- cubic Zn₂Se₃O in Pn3̄m: MACE-MPA-0 (machine-learned potential) V/N 18.5 A^3/atom
- TiAg3 in Fm-3m: r²SCAN V/N 17.0 A^3/atom
- triclinic CdVO₃ in P1̄: rev-vdW-DF2 V/N 14.3 A^3/atom [experiment: CdVO3 (Pnma): volume = 13.39 Å³/atom (diffraction)]
- orthorhombic TlBr in Cmcm: rev-vdW-DF2 V/N 33.6 A^3/atom [experiment: TlBr (Pm-3m): volume = 31.52 Å³/atom (diffraction)]
- tetragonal Na₄InBr₅ in I4/m: HSE06 V/N 29.4 A^3/atom
- Ba3NiRu2Ir3Sb5As in P1: PET-OMat-S (machine-learned potential) V/N 24.7 A^3/atom
- monoclinic Ag₂InGaS₄ in C2/m: PBEsol V/N 21.7 A^3/atom
- tetragonal Ag₂AlGaS₄ in I4̄: PBEsol V/N 20.8 A^3/atom
- monoclinic Mn₃FeB₄ in Pm: r2SCAN+rVV10 V/N 8.2 A^3/atom
- monoclinic Co₂Ag₃Al₃ in Cm: PET-OMat-S (machine-learned potential) V/N 14.6 A^3/atom
- SrPb2Te3 in C2/m: r²SCAN V/N 36.0 A^3/atom
- A15 W₃Si in Pm3̄n: r²SCAN V/N 14.8 A^3/atom
- rhombohedral Sr₃V₂O₈ in R3̄m: PBEsol V/N 13.8 A^3/atom [experiment: volume = 14.10 Å³/atom (diffraction)]
- Zr6ZnBi2 in P-62m: PET-OMAD-S (machine-learned potential) V/N 22.1 A^3/atom
- cubic IrRhAl₂ in Fm3̄m: r2SCAN+SOC V/N 13.3 A^3/atom
- MnPdPt4 in C2/m: r²SCAN (remark: not the ground state) V/N 15.1 A^3/atom
- orthorhombic Ba₆Al₃InO₁₂ in Amm2: MACE-MPA-0 (machine-learned potential) V/N 16.0 A^3/atom
- orthorhombic Ta₆W₅Co in Immm: HSE12 V/N 16.4 A^3/atom
- rhombohedral LiBa₃SrB₃N₆ in R3̄m: r²SCAN V/N 16.6 A^3/atom
- monoclinic Rb₄Na₂BiAs in C2/m: PBEsol V/N 38.7 A^3/atom
- tetragonal LaTaO₄ in I4₁/a: r²SCAN V/N 14.1 A^3/atom [experiment: LaTaO4 (Cmc21): volume = 13.70 Å³/atom (diffraction)]
- Cd3Zn2Se5 in Cm: PBEsol V/N 25.6 A^3/atom
- rutile MoO2 in P42/mnm: PET-OMat-S (machine-learned potential) V/N 12.0 A^3/atom [experiment: volume = 11.02 Å³/atom (diffraction)]
- HfSnO4 in Cmmm: PBEsol V/N 12.4 A^3/atom
- Ba3Ca in P4/mmm: PBEsol V/N 53.4 A^3/atom
- Y4Ga2O in I4/mmm: r2SCAN+D3(BJ) V/N 22.7 A^3/atom
- tetragonal SmSF in P4/nmm: SevenNet-0 (machine-learned potential) V/N 17.5 A^3/atom [experiment: volume = 17.18 Å³/atom (diffraction)]
- orthorhombic LaRu₂B₂ in Fddd: r²SCAN V/N 15.1 A^3/atom
- tetragonal Cu₂Al in I4₁/amd: EAM (force field) V/N 12.3 A^3/atom
- orthorhombic Al₃PAs₂ in Imm2: WC V/N 22.4 A^3/atom
- tetragonal V₂Cr₃MoMn₆ in I4mm: r²SCAN (remark: doubtful: the cells may be in different spin or electronic states, so their differences needn't come from the stated change) V/N 11.5 A^3/atom
- tetragonal Ti₂FeRuAl₄ in P4̄m2: PBEsol V/N 13.7 A^3/atom